Calculated properties

Ge7SiC4 in #156 was studied in PET-MAD-S 1.6 (machine-learned potential), where its atomic volume equals 15.1 Å³ per atom.
Within r2SCAN, Ba8Cu3Au3Zn2 in #1 is found to have a formation energy from the elements of -0.33 eV atom⁻¹.
Sb4Te3 in #166 (-4.5% [11-20] uniaxial strain, lateral dimensions fixed) was studied in r2SCAN+D4, where its calculated Eg equals 0.00 eV.
Ni6InGaN in #129 was studied in SCAN+rVV10, where its N(E) within ~0.4 eV of EF equals 0.584 states/eV per atom.
Rb3AlF6 in #139 was studied in TASK, where its me* equals 0.57 m0.
Sn2Si5C4Ge3 in #160 (pressure: 1 GPa) was studied in r2SCAN+rVV10, where its ΔV/V equals -1.748 %.
Within LDA, AuPd2Sn2 in #51 is found to have an atomic volume of 18.3 Å³ per atom.
Within GAM, NbNi5 in C2/m is found to have an atomic volume of 12.0 Å³ per atom.
LuScTa2N4O2 in #42 was studied in r2SCAN (remark: doubtful), where its me* equals 0.59 m0.
Within PET-OMat-S (machine-learned potential), YNiIn5 in #123 is found to have a K0 of 61 GPa.
MnH2 in I4/mmm (at 5 GPa) was studied in PBEsol (remark: not the ground state), where its unit cell dimension a equals 2.872 Å, its unit cell dimension c equals 3.979 Å, its ρ_calc equals 5.765 g/cm³, its mean NN distance equals 1.747 Å, its minimum first-shell coordination distance d_min of H equals 1.747 Å and its largest H–ligand distance in the first coordination shell equals 1.747 Å.
Within MACE-MPA-0 (machine-learned potential), CrPd5P in P4/mmm is found to have an atomic volume of 15.3 Å³ per atom.
Within r2SCAN, WRuNi2Ge2 in #99 is found to have a calculated Eg of 0.00 eV.
Within r2SCAN, Hf5BSn3 in #193 is found to have an atomic volume of 19.6 Å³ per atom.
Within PBEsol, Hf3Sn in Cmcm is found to have an atomic volume of 20.9 Å³ per atom.
Within PET-MAD-S 1.6+D3(BJ) (machine-learned potential), C22H10Cl4N2 in P-1 (at 2 GPa) is found to have an atomic volume of 11.0 Å³ per atom. In the lab, C22H10Cl4N2 (P-1) at ambient pressure shows a volume of 12.57 Å³/atom (174 K, diffraction).